VNiSi in F-43m, (110) surface, 5.8 Å film / DFT-PBE / workfunction 4.6 eV
Ge3 Hf1 O16 Si2 Sn2 in Pmm2 / MACE-MPA-0 (machine-learned potential) / VRH shear modulus G 117.3 GPa / E$_{VRH}$ 296.7 GPa / highest Gamma-point phonon wavenumber of the calculated cell 827.5 cm^-1 / ΔH$_{mix}$ relative to SnGe$_{2}$SiO$_{8}$ (Imm2) and SnHf$_{2}$SiO$_{8}$ (Imm2) 12.68 meV atom⁻¹
Ge2 N4 Si1 (010) surface in P2$_{1}$/m, slab thickness = 7.6 Å / PBE+D3 / ionization energy 5.9 eV
O4 Ru1 W1 in Cmmm / PW91 / V/N 11 Å^3/atom
Ge1 N4 Si2 (010) surface in P2$_{1}$/m, slab thickness = 7.4 Å / DFT-PBE / conduction band minimum below the vacuum level 4.7 eV
Al1 Ga4 Sb5 in Cm / DFT-PBE / V/N 30 Å^3/atom
Au2 Cu2 In3 Sn1 in P3m1, nickel at the gold position (next to 2 Cu, 3 In and 3 Sn), Ni doping level: 12.5% / DFT-PBEsol / density of states within about 0.4 eV of the Fermi energy 0.382 states/eV per atom
Pb2 S1 Se1 (11$\bar{2}$0) surface in R$\bar{3}$m, slab thickness = 8.5 Å / DFT-HSE06 / theoretical smallest valence-to-conduction band gap at the same k-point 1.828 eV; vs observed: bulk PbS0.5Se0.5 (alloy, Fm-3m): band gap = 0.33 eV (300 K)
magnesia / DFT-PBEsol / highest Gamma-point phonon wavenumber of the calculated cell 534.7 cm^-1
C1 Hf1 N1 Nb1 in P3m1, neutral carbon vacancy, relative to the pure elements, supercell of 36 atoms / SevenNet-0 (machine-learned potential) / formation enthalpy 1.1 eV
Ge3 S1 Se3 Sn1 in Pm / rVV10 / lattice parameter along the a axis 4.546 Å / b 3.964 Å / c 11.27 Å
B2 N1 P1 (11$\bar{2}$0) surface in P3m1, slab thickness = 4.3 Å / DFT-PBE / ionization energy 5.4 eV
B1 indium(III) phosphide (110) surface, slab thickness = 3.9 Å / PET-OMat-S (machine-learned potential) / surface energy σ 0.4 J m⁻²; vs observed: InP (F-43m): surface energy = 0.86 J/m² (single crystal, (110) face, indentation bend fracture)
Ca4 Ge7 Si1 in R3m / DFT-r2SCAN / theoretical energy gap 0.0 eV
antifluorite Li2Se in Fm-3m, (111) surface, 10.3 Å film / DFT-r2SCAN / surface energy σ 0.3 J m⁻²
Al1 As3 B1 In1 (11$\bar{2}$0) surface in P3m1, slab thickness = 7.9 Å / DFT-PBE / ionization energy 5.0 eV
copper indium disulfide in P6$_{3}$/mmc, zinc at the copper position, substitution level 1/8 / r2SCAN+rVV10 / theoretical widest band gap in the vicinity of the Fermi level 0.950 eV / theoretical highest occupied to lowest unoccupied eigenvalue gap 0.000 eV; vs observed: undoped CuInS2 (chalcopyrite, I-42d): band gap = 1.5 eV (298 K)
CdSnSb2 in P3m1 / DFT-PBEsol / E$_{form}$ 0.1 eV per atom
In1 Sb1 Se1 Te2 in R3m / PET-OMat-S+D3(BJ) (machine-learned potential) / bulk modulus B 35 GPa
Cd1 Mg1 O4 Zn2 in Amm2 / DFT-PBEsol / m$_{h}$* (harmonic average over directions) 0.486 m₀
rhombohedral elemental bismuth (11$\bar{2}$0) surface in R$\bar{3}$m, slab thickness = 4.6 Å / DFT (LDA) / density of states within about 0.2 eV of the Fermi energy 0.320 states/eV per atom
C1 Hf1 N1 Ti1 in I$\bar{4}$m2, neutral carbon vacancy (next to 4 Hf and 2 Ti), relative to the pure elements, supercell of 32 atoms / MACE-MPA-0 (machine-learned potential) / formation enthalpy 2.0 eV
Ge1 Si5 W3 (010) surface in Fmm2, slab thickness = 6.8 Å / DFT-PBEsol / density of states within about 0.2 eV of the Fermi energy 0.693 states/eV per atom
HfZrO4 in P21, (100) surface, 10.2 Å film / DFT-PBE / ionization energy 7.2 eV